Simulation summary

Crystal  Space group  System  expt.  Theory  Remark  Heat of formation [eV/atom]
FeCo4Pt  Amm2  -  -  GGA-PBEsol  -  -0.03
ZrHfCrSe  Amm2  1 + 1 superlattice  -  BEEF-vdW  doubtful: it includes the strain energy of another functional's geometry  -0.27
BaCaMg4Sb4  Cmmm  1 + 1 superlattice  -  r²SCAN  -  -0.79
Al2GaInSb4  P222  -  -  PET-OMAD-S (machine-learned potential)  -  0.02
ZrV2C  Cmcm  -  -  SevenNet-0 (machine-learned potential)  doubtful: it relaxed to a cell whose proportions differ from the given one's by over 8%  -0.33
Nb2Ta2C3  R3m  superlattice with a 4 + 4 repeat  -  GGA-PBEsol  -  -0.67
Zr2TeSeS2  Pm  superlattice with a 1 + 1 repeat  -  vdW-DF3-opt1  -  -1.42
Nb2ZrHf  Cmm2  -  -  vdW-DF2  -  0.08
Mg2SrAs2  I4/mmm  -  -  GGA-PBEsol  -  -0.85
NbScN2  R3m  -  -  r²SCAN  -  -1.78
SrMgSb  I4/mmm  -  -  SOGGA  -  -0.74
Ba2CaIn2Sb4  C2/m  -  -  TPSS  doubtful: it includes the strain energy of another functional's geometry  -0.77
scandium(III) selenide  -  2D sheet  -  rev-vdW-DF2  -  -1.65
AlCuSrN  P4/nmm  -  -  mBEEF  doubtful: it includes the strain energy of another functional's geometry  -0.60
Sc6AsPS4  Pmmn  superlattice with a 2 + 2 repeat  -  PET-OMat-S (machine-learned potential)  -  -1.76
PdHf  P4/nmm  -  PdHf (Cmcm): formation enthalpy -134.8 kJ/mol, or -0.6986 eV/atom (high-temperature mixing calorimetry at 1400 K)  PBEsol+SOC  doubtful: it includes the strain energy of another functional's geometry  -0.63
Ca2CdZnS4  Pmm2  -  -  HSE06  -  -1.38
Ag5Pd5Sn2  Pmma  2 + 2 superlattice  -  GGA-PBEsol  -  -0.22
Zn4SeTe3  R3m  -  -  LDA  doubtful: it includes the strain energy of another functional's geometry  -0.31
Pt2TiSc3  P4/mmm  -  -  TM  doubtful: it includes the strain energy of another functional's geometry  -0.70
RhCuZr2  Cmmm  superlattice with a 1 + 1 repeat  -  MACE-MPA-0 (machine-learned potential)  -  -0.45
CrB-type YGe  Cmcm  -  -  HSE06  -  -1.00
TiAuGeSi  P4/nmm  -  -  revTPSS  -  -0.36
Zn4Au6NbTa  P4/mmm  superlattice with a 1 + 1 repeat  -  LDA  doubtful: it includes the strain energy of another functional's geometry  -0.20